DFT results

* Pd4Gd3As4 [Pmmm]: PBE+U cell volume per atom 20.1 Å³ per atom
* MoW3S2Se6 [Pm], [010] axis strained uniaxially by +1.5%: MACE-MPA-0+D3(BJ) (machine-learned potential) cell volume per atom 20.2 Å³ per atom
* pyrochlore lanthanum dititanate, +2% (110) biaxial strain: PET-MAD-S 1.6+D3(BJ) (machine-learned potential) cell volume per atom 13.1 Å³ per atom [observed: unstrained La2Ti2O7 (P21): volume 12.65 Å³/atom (diffraction)]
* Zn3CuO4 [Cm]: vdW-DF2 cell volume per atom 13.1 Å³ per atom